Simulation summary

Task: estimate the BEEF-vdW result for ScNb2Si (P4/mmm) (lattice fixed to that of ScNb2Al) (remark: without LO-TO splitting).
Answer: highest optical phonon frequency at Γ 305 cm⁻¹

Q: What does r²SCAN give for tetragonal silver gallium disulfide (-4.5% (001) biaxial strain, out-of-plane dimension fixed) (remark: without LO-TO splitting)?
A: The highest optical phonon frequency at Γ is 408 cm⁻¹.
In the lab, unstrained AgGaS2 (I-42d) shows a highest zone-centre phonon of 368.3 cm⁻¹ (E(TO) mode).

Task: estimate the optB88-vdW result for ZrCoNiZn (F-43m) (remark: without LO-TO splitting).
Answer: highest optical phonon frequency at Γ 221 cm⁻¹

Task: estimate the GGA-PBEsol result for MgZrRu4 (F-43m) ((001) in-plane biaxial strain of +1%) (remark: without LO-TO splitting).
Answer: highest optical phonon frequency at Γ 319 cm⁻¹

Q: What does HSE give for AgInTe2 (R3m) (remark: without LO-TO splitting)?
A: The highest optical phonon frequency at Γ is 194 cm⁻¹.
In experiments on AgInTe2 (I-42d), the highest zone-centre phonon is 168 cm⁻¹ (far-infrared reflectivity).

Task: estimate the GGA-PBEsol result for cesium hexafluoroiodate(V) (R-3) ((10-10) in-plane biaxial strain of -2%) (remark: without LO-TO splitting).
Answer: highest optical phonon frequency at Γ 557 cm⁻¹

Task: estimate the GFN1-xTB (tight binding) result for Ge3Si (Pmma) (+3% biaxial strain in the (010) plane, other dimensions held) (remark: without LO-TO splitting).
Answer: highest optical phonon frequency at Γ 285 cm⁻¹

Task: estimate the GGA-PBEsol result for SrB2O4 (Cccm) (on the lattice of CaB2O4) (remark: without LO-TO splitting).
Answer: highest optical phonon frequency at Γ 1256 cm⁻¹

Task: estimate the PET-MAD-S 1.6 (machine-learned potential) result for MgTiF6 (Fm-3m) (remark: without LO-TO splitting).
Answer: highest optical phonon frequency at Γ 655 cm⁻¹

Task: estimate the HSE result for AlGa3Se6 (P1) (lattice fixed to that of AlGa3S6) (remark: without LO-TO splitting).
Answer: highest optical phonon frequency at Γ 431 cm⁻¹

Task: estimate the HSE result for A15 wolfram (+1% strain applied along the [110] axis) (remark: without LO-TO splitting).
Answer: highest optical phonon frequency at Γ 248 cm⁻¹

Task: estimate the PET-MAD-S 1.6 (machine-learned potential) result for CsAlSbH (R3m) (remark: without LO-TO splitting).
Answer: highest optical phonon frequency at Γ 1610 cm⁻¹